crystal & space group & case & lab value & theory & remark & result \\
\hline
SbB3N4 & Cm, No. 8 & - & - & GGA-PBEsol & - & density of states within about 0.2 eV of the Fermi energy 0.158 states/eV per atom \\
zirconium germanate (ZrGeO4) & P21/c, No. 14 & - & - & GGA-PBEsol & - & calculated band-gap energy 2.6 eV \\
post-perovskite CaPtO3 & - & shear strain of +1.5% between the [100] and [010] directions & - & GGA-PBEsol & doubtful & reciprocal of the direction-averaged inverse hole effective mass 1.982 m_e \\
Li2BaNb2O7 & I4/mmm & - & - & GGA-PBEsol & - & volume 12 A^3/atom \\
C6H9N3S2 & P21, No. 4 & +3% biaxial strain in (001), no Poisson relaxation & - & rVV10 & - & calculated minimum vertical band gap 1.790 eV \\
BaRhCoSnSi & Imm2, No. 44 & - & - & GGA-PBEsol & - & volume 21 A^3/atom \\
TaNbMo2 & Pmmm, No. 47 & - & - & r²SCAN & - & density of states within about 0.2 eV of the Fermi energy 0.662 states/eV per atom; mean Fermi velocity ⟨v_F⟩ 6.927 10⁵ m/s \\
Hg2Zn3Te5 & R3m, No. 160 & - & - & Stillinger-Weber (force field) & - & lowest Γ-point phonon frequency excluding acoustic modes (imaginary reported as negative) 23.59 1/cm \\
Sc2AsSb & P4/mmm, No. 123 & - & - & revTPSS & - & density of states within about 0.4 eV of the Fermi energy 0.164 states/eV per atom \\
W2Mo3Ni & Cm & - & - & HISS & - & volume 15 A^3/atom \\
Hg3Bi2S2Cl8 & C2/m, No. 12 & - & band gap 3.26 eV (optical measurement) & r2SCAN+D3(BJ) & - & calculated minimum vertical band gap 3.478 eV \\
NiAs-type scandium monotelluride & P63/mmc, No. 194 & shear strain of +1.5% between the [1-100] and [11-20] directions & - & GGA-PBEsol & doubtful & mean Fermi velocity ⟨v_F⟩ 3.145 10⁵ m/s \\
Hf2MgSi2 & Immm, No. 71 & - & - & PET-OMat-S (machine-learned potential) & - & lowest Γ-point phonon frequency excluding acoustic modes (imaginary reported as negative) 70.93 1/cm \\
C4H8N2O2Se & P-1, No. 2 & - & - & evGW@r2SCAN & - & calculated minimum vertical band gap 5.836 eV \\
BaSeI & Immm & - & - & r²SCAN & - & m_e* 0.85 m_e \\
NaLiHfF6 & P312 & - & - & LDA & - & enthalpy of formation -3.9 eV per atom \\
Cs3Cl2Br & P-6m2, No. 187 & uniaxially strained by +1.6% along [0001] & - & PET-OMat-S (machine-learned potential) & - & volume 46 A^3/atom \\
TiSnPtS6 & P3m1 & on the lattice of ZrSnPtS6 & - & rev-vdW-DF2 & doubtful: the gap is so narrow that the bands may be inverted & reciprocal of the direction-averaged inverse hole effective mass 1.301 m_e \\
CH3N3O2Se & P-1, No. 2 & - & - & rVV10 & - & volume 12 A^3/atom \\
Sr3PbH2 & Cmcm & - & - & r²SCAN & - & reciprocal of the direction-averaged inverse hole effective mass 0.493 m_e; polycrystalline shear modulus in the Voigt-Reuss-Hill approximation 19.50 GPa; E_Hill 47.60 GPa; VRH Poisson's ratio 0.221; polycrystalline P-wave velocity 3.383 km/s \\
AlGa3P2As2 & R3m, No. 160 & - & - & GGA-PBEsol & - & enthalpy of formation -0.4 eV per atom \\
V3B4 & Immm, No. 71 & +3% strain along [001], no Poisson relaxation & - & EV93 & - & density of states within about 0.2 eV of the Fermi energy 0.428 states/eV per atom \\
La2NiCu & Amm2, No. 38 & - & - & GGA-PBEsol & - & volume 23 A^3/atom \\
Nb5Ir7 & Pmm2, No. 25 & pressure: 12 GPa & - & r²SCAN & doubtful: the average over energy may be far from the value at the Fermi level itself, and can even change the other way & density of states within about 0.4 eV of the Fermi energy 0.748 states/eV per atom \\